First-principles data

- ordered Ba$_{0.5}$Sr$_{0.5}$TiO$_3$ in P4/mmm, no. 123, superlattice with 2/2 periodicity: DFT (PBE) V/N 12.8 Å^3/atom
- Hf$_2$CN in P4/nmm, no. 129, superlattice with 4/4 periodicity: DFT (PBE) V/N 12.1 Å^3/atom
- ordered TaAs$_{0.5}$P$_{0.5}$ in Imm2, no. 44: DFT (PBE) V/N 16.8 Å^3/atom
- MnP-type PdGe in Pnma, no. 62: DFT (PBE) V/N 16.6 Å^3/atom [lab value: volume 15.75 Å³/atom (diffraction)]
- Pb3CdS4 in R-3m: PET-OMat-S (machine-learned potential) V/N 25.4 Å^3/atom
- ordered TlAl$_{0.5}$Ga$_{0.5}$SeTe in R3m, no. 160, superlattice with 2/2 periodicity: PBE+D3(BJ) V/N 29.8 Å^3/atom
- wurtzite InP: MACE-MPA-0 (machine-learned potential) V/N 26.7 Å^3/atom [lab value: InP (F-43m): volume 25.03 Å³/atom (diffraction)]
- WMnSrBaO6 in R-3m, superlattice with 2/2 periodicity: PET-OMat-S+D3(BJ) (machine-learned potential) V/N 13.7 Å^3/atom
- CrTiN$_2$ in P4/mmm, no. 123, superlattice with 1/1 periodicity: DFT (PBEsol) V/N 8.9 Å^3/atom
- ordered In$_{0.5}$Al$_{0.5}$P in P$\bar{4}$m2, no. 115: DFT (PBE) V/N 23.4 Å^3/atom
- Mn2SbAs in P-3m1, 4 + 4 superlattice: MACE-MPA-0 (machine-learned potential) V/N 18.1 Å^3/atom
- Zn$_3$Mg$_3$S$_2$Se$_4$ in Pmn2$_1$, no. 31, superlattice with 2/2 periodicity: PET-OMat-S (machine-learned potential) V/N 24.0 Å^3/atom
- AlInNSb in P3m1, no. 156: MACE-MPA-0 (machine-learned potential) V/N 22.3 Å^3/atom
- Sc2TaNbRu4 in P4/nmm, 2 + 2 superlattice: SevenNet-l3i5 (machine-learned potential) V/N 16.2 Å^3/atom
- Ga$_3$P$_2$As in Cm, no. 8: MACE-MPA-0 (machine-learned potential) V/N 21.9 Å^3/atom
- VHfLi$_2$ in Pmmm, no. 47: DFT (PBE) V/N 17.4 Å^3/atom
- Hf3Zr3C2N2 in R3, 2 + 2 superlattice: DFT (PBEsol) V/N 14.3 Å^3/atom
- ordered Cd$_{0.5}$Hg$_{0.5}$O in P4/nmm, no. 129, superlattice with 4/4 periodicity: DFT (PBEsol) V/N 13.5 Å^3/atom [lab value: Cd0.5Hg0.5O (C2/m): volume 15.04 Å³/atom (diffraction)]
- Ca$_2$Sr$_2$As$_2$O in I4/mmm, no. 139, superlattice with 1/1 periodicity: DFT (r2SCAN) V/N 25.8 Å^3/atom
- AgLiF in P2/m, no. 10, superlattice with 1/1 periodicity: AM05 V/N 13.2 Å^3/atom
- PbSnTeSe in P4/mmm: DFT (LDA) V/N 28.9 Å^3/atom
- HfCo2Si in P4/mmm: MACE-MPA-0 (machine-learned potential) V/N 13.1 Å^3/atom
- cubic perovskite CsCdF3 in Pm-3m: PET-MAD-S 1.6 (machine-learned potential) V/N 17.9 Å^3/atom
- MoN in P6$_3$/mmc, no. 194: PET-OMat-S (machine-learned potential) V/N 10.1 Å^3/atom [lab value: MoN (P63mc): volume 10.01 Å³/atom (diffraction)]